First-principles data

Cd1 Hg1 Se8 Zn6 (P3m1), cell parameters taken from CdHgZn6S8
functional: AK13
calculated min. direct gap: 1.748 eV

Ag1 O4 S1 (P-1), biaxial ε_∥ = -3%, (010) plane
functional: r²SCAN
remark: without LO-TO splitting
highest phonon wavenumber at q = 0 (without LO–TO splitting): 1093 cm^-1
expt.: unstrained Ag1 O4 S1 (beta, monoclinic CuSO4-related, P21/c): highest zone-centre phonon = 1184 cm⁻¹ (powder, Raman spectroscopy)

Al1 Ga1 La2 Zn2 (Cm)
functional: PET-MAD-S 1.6 (machine-learned potential)
bulk modulus K: 49 GPa

D022 VPt3 (I4/mmm)
functional: optB88-vdW
average DOS within approximately ±0.2 eV of the Fermi level: 0.934 states/eV per atom
average Fermi velocity: 3.096 10⁵ m/s
spin polarization P close to the Fermi level: 30.34 %
maximum local spin moment: 0.658 μB
expt.: VPt3 (phase not stated): ordered moment = 1 μB (for V, 1.7 K, atomically ordered)

Ag2ZnSnS4 (I-42m)
functional: vdW-DF-C09
remark: doubtful: the gap is so narrow that the bands may be crossed or inverted
calculated VBM–CBM gap: 0.1 eV

Se4 Sn3 Te2 (P-3m1)
functional: r2SCAN+D3(BJ)
lowest zone-center optical phonon frequency (negative if imaginary): 17.05 cm^-1

Pt1 S3 Se1 Ti1 (P3m1)
functional: rVV10
enthalpy of formation: -0.6 eV atom⁻¹

BiNbO4 (Pbcn), on the lattice of BiVO4
functional: HSE06
calculated min. direct gap: 3.544 eV
expt.: unstrained BiNbO4 (P-1): band gap = 3.36 eV (powder, diffuse reflectance)

As2 Ga1 Sb1 (R-3m), cell parameters taken from GaAlAs2
functional: LDA+SOC
calculated VBM–CBM gap: 0.0 eV

Cl2 Sr1 (P4_2/mnm)
functional: r²SCAN
remark: without LO-TO splitting
highest phonon wavenumber at q = 0 (without LO–TO splitting): 235 cm^-1

Al1 Ni2 (Cmc2_1)
functional: GGA-PBEsol
V/N: 12 Å3/atom

C4 Mo1 Ti4 W1 (Pm), biaxial ε_∥ = -0.75%, (001) plane
functional: GGA-PBEsol
calculated VBM–CBM gap: 0.0 eV